Ni2Si2Y in No. 139 (biaxially strained by +1% in the (110) plane) was studied in r²SCAN, where its DOS near E_F (about ±0.2 eV) equals 0.604 states/eV per atom, its strain energy equals 2.399 meV per atom and its ⟨σ_∥⟩ (tension positive) equals 2.411 GPa. KLiTe in No. 187 was studied in r²SCAN, where its mean atomic volume equals 31.9 Å³ per atom. As measured, KLiTe (P4/nmm) has a volume of 30.12 Å³/atom (diffraction). Within GGA-PBEsol, L12 ScIr3 in Pm-3m (remark: without LO-TO splitting) is found to have an ω_max(Γ) of 266 1/cm. BaLaP2Pd2 in No. 164 (at 3 GPa) was studied in optB86b-vdW, where its theoretical band gap E_g equals 0.00 eV. Within HSE, AlInN4Sc2 in No. 10 (uniaxial strain ∥ [100]: +3.6%) is found to have a theoretical direct band gap of 2.704 eV. In4PNSb2 in Amm2 was studied in r²SCAN, where its theoretical band gap E_g equals 0.00 eV. Y2LuAlO6 in R-3 (-1% biaxial strain in the (10-10) plane) was studied in r²SCAN0+SOC, where its theoretical direct band gap equals 6.952 eV. I6In2LaNa in No. 146 was studied in G0W0+BSE (remark: doubtful), where its E_B of the lowest-lying direct exciton equals 0.688 eV and its BSE refractive index at 589 nm equals 2.113. Sc3InN4 in Pm-3m (at 3 GPa) was studied in evGW@r²SCAN, where its theoretical direct band gap equals 1.562 eV. Within GGA-PBEsol, ordered Si0.1Ge0.9 in No. 8 (remark: doubtful: the gap is so narrow that the bands may be inverted) is found to have a conduction-band effective mass of 0.11 m0. Within r²SCANh, C5CrSi3Ti in No. 156 (biaxially strained by +1% in the (0001) plane) is found to have a theoretical band gap E_g of 0.82 eV. Within HSE, ordered Zr0.5Ti0.5Si in No. 26 is found to have a theoretical band gap E_g of 0.00 eV. CaMg2S3 in No. 164 was studied in r²SCAN, where its conduction-band effective mass equals 0.49 m0. Pd2Y3Zn in No. 123 was studied in r²SCAN, where its ΔE_f equals -0.74 eV per atom. Within BEEF-vdW, Ba3O4Pt in No. 139 ((001) biaxial strain, ε_∥ = +1%, ε_⊥ = 0) is found to have a strain energy of 2.959 meV per atom and a ⟨σ_∥⟩ (tension positive) of 2.693 GPa. AsGeNb in No. 129 was studied in r²SCAN, where its ΔE_f equals -0.51 eV per atom.